Simulation summary

1. La<sub>2</sub>MnO<sub>4</sub> (103) surface [I4/mmm]: DFT-r2SCAN (remark: perhaps lowered by a distortion) surface formation energy 0.73 J m-2
2. NiAs-type BiPt (21-30) surface: DFT-r2SCAN surface formation energy 0.71 J m-2
3. Cs7LiPt4Br8Cl16 [P-4m2]: HSEsol ΔH<sub>f</sub> -1.31 eV per atom
4. Ni2TiSn [Fm-3m]: DFT-r2SCAN rigidity modulus 46 GPa, Young's modulus 127 GPa
5. Ca<sub>6</sub>LaLiO<sub>24</sub>Ti<sub>8</sub> (010) surface [Pm]: DFT-r2SCAN surface formation energy 1.17 J m-2
6. CsNbO<sub>6</sub>Te [Ima2]: DFT-r2SCAN volume 15.4 Å³/atom
7. MoSb12As11Te35I [Pm]: r2SCAN+rVV10 (remark: the magnetic order is undecided) maximum local magnetic moment 1.94 Bohr magnetons, magnetic polarization J 0.02 T, magnitude of the spin polarization at the Fermi level 12 %, magnetic energy difference ΔE = E<sub>other</sub> − E<sub>FM</sub> (lowest-energy other order) 0.0 meV per magnetic atom
8. O<sub>6</sub>PbSbTl (0001) surface [P312], differently terminated: DFT-r2SCAN surface formation energy 1.24 J m-2
9. In<sub>7</sub>Lu<sub>27</sub>N<sub>35</sub>Zr [R3]: DFT-r2SCAN net magnetic moment μ 0.00 μB/atom
10. C<sub>18</sub>CuN<sub>18</sub>O<sub>18</sub>Rb<sub>17</sub> [C2]: DFT-HSE06 calculated energy gap 4.90 eV
11. AlCuLiPt<sub>4</sub>Zn (111) surface [P4/mmm]: DFT-PBEsol vacuum work function 4.44 eV
12. Mg<sub>8</sub>STe<sub>7</sub> [P-43m]: DFT-HSE06 calculated energy gap 3.10 eV
13. Ga<sub>4</sub>In<sub>2</sub>S<sub>9</sub> [P-4n2]: r2SCAN+rVV10 volume 23.1 Å³/atom
14. AsCoV [F-43m]: DFT-r2SCAN volume 13.9 Å³/atom
15. VP2O7 [C2/c]: DFT-r2SCAN net magnetic moment μ 0.00 μB/atom
16. AgCdAsS3 [P4322], (201) surface: DFT-r2SCAN (remark: perhaps lowered by a distortion) surface formation energy 0.31 J m-2
17. BaAg2SiS4 [I-42m]: r2SCAN+rVV10 calculated energy gap 1.38 eV [experiment: band gap 2.2 eV (powder, diffuse reflectance)]
18. LiAgMgZn3Al2O8 [P2]: DFT-r2SCAN ΔH<sub>f</sub> -2.20 eV per atom
19. As<sub>2</sub>SnSr (10-11) surface [R-3m]: r2SCAN+rVV10 surface formation energy 0.56 J m-2
20. MoSi2N4 [P63/mmc]: DFT-r2SCAN calculated lowest direct bandgap 2.23 eV
21. Ni<sub>21</sub>Pt<sub>5</sub>Ta<sub>5</sub>Te<sub>10</sub> [I4]: DFT-r2SCAN volume 17.3 Å³/atom
22. CsN<sub>9</sub>W<sub>6</sub> [P-62m]: DFT-r2SCAN volume 14.1 Å³/atom
23. Ga<sub>5</sub>Os<sub>2</sub>Si (11-1) surface [Pc]: RPBE RPBE ΔE<sub>ads</sub>(*H) -0.70 eV, RPBE ΔE<sub>ads</sub>(*S) -1.38 eV, difference in energy of adsorption (H minus S) at the GGA-RPBE level 0.68 eV
24. O<sub>4</sub>ThZr [C2/c]: DFT-r2SCAN rigidity modulus 75 GPa, Young's modulus 196 GPa